Formula	Space group	Case	Theory	Remark	Result	observed
pyrite-type platinum diphosphide	-	-	r²SCAN	-	Voigt–Reuss–Hill shear modulus 132.0 GPa; isotropic Young's modulus in the Voigt–Reuss–Hill (VRH) scheme 322.4 GPa; stiffness matrix element C11 438.4 GPa; stiffness matrix element C12 70.37 GPa; stiffness matrix element C44 105.4 GPa	-
magnesium germanium nitride (MgGeN2)	P3m1	-	PET-OMat-S (machine-learned potential)	-	E_form -0.43 eV atom⁻¹	-
MnFePtPd5	Pmmm	-	GGA-PBE	-	average DOS within approximately ±0.2 eV of the Fermi level 0.721 states/eV per atom; spin polarization around the Fermi energy -10.04 %; maximum spin magnetic moment on a single atom 3.768 μB	-
iron (Fe)	I4/mmm	-	r²SCAN	-	V/N 11.6 Å^3/atom	Fe (Im-3m): volume 11.84 Å³/atom (diffraction)
ordered Sc0.8In0.2N	R-3m	under biaxial strain of -0.75% in the (10-10) plane	PET-MAD-S 1.6 (machine-learned potential)	-	strain energy Es 1.814 meV/atom; average in-plane normal stress (+ tensile, − compressive) -3.474 GPa	-
RuCuAl2	Cmme	+4.5% shear deformation between [010] and [001]	MACE-MPA-0 (machine-learned potential)	-	strain energy Es 7.638 meV/atom; stress in shear 4.026 GPa	-
sodium hexafluoroarsenate (NaAsF6)	Fm-3m	-	GGA-PBEsol	doubtful	lowest zone-center optical phonon frequency (negative if imaginary) -33.09 cm⁻¹	-
ordered W0.5Mo0.5Se2	-	2D sheet	GGA-PBEsol	-	mean nearest-neighbour distance 2.529 Å; separation of the outermost nuclei along the surface normal 3.742 Å; a-axis length 3.244 Å; unit-cell edge length b 5.885 Å; mean bond length between the Se site and its 3 nearest neighbours 2.554 Å	-
beta-silicon nitride	P6_3/m	under biaxial strain of -2% in the (0001) plane	GFN1-xTB (tight binding)	-	calculated bandgap energy 5.38 eV	unstrained Si3N4 (Fd-3m): band gap 4.85 eV (powder, soft X-ray emission and absorption)
Ni2AsBr	P-4m2	[100] axis strained uniaxially by +1.2%	GGA-PBEsol	-	V/N 17.9 Å^3/atom	-
WTe2	-	sheet	HSE06@PBE	doubtful: the step to a band edge, which was taken from another method's bands, may not hold here	calculated bandgap energy 1.75 eV	-
GeSi7C7Sn	P3m1	+1% uniaxial strain along [0001], other dimensions held	GGA-PBEsol	-	calculated bandgap energy 0.00 eV	-